Simulation summary

| Formula | Symmetry | Case | Theory | Volume per atom [Å³/atom] | experiment |
|---|---|---|---|---|---|
| delafossite CuGaO2 | R-3m, rhombohedral | under biaxial strain of -0.5% in the (10-10) plane | HSE06 | 10.9 | unstrained CuGaO2 (R-3m): volume = 11.32 Å³/atom (diffraction) |
| HfGeSe4 | I4_1/a, tetragonal | - | r2SCAN | 22.8 | - |
| Ag2SnSb | Fm-3m | - | LDA | 21.0 | - |
| TiTaNi2Al4 | Pmm2, orthorhombic | -1% uniaxial deformation along [001] | PBEsol | 14.1 | - |
| GaB | R3m, rhombohedral | - | PBEsol | 11.9 | - |
| Zr4AlB7 | P-6m2, hexagonal | - | r2SCAN+D3(BJ)-ATM | 11.1 | - |
| Na2AgScCl6 | R-3, rhombohedral | - | r2SCAN | 24.4 | - |
| Ti3VCN3 | P4mm, tetragonal | - | PBEsol | 9.2 | - |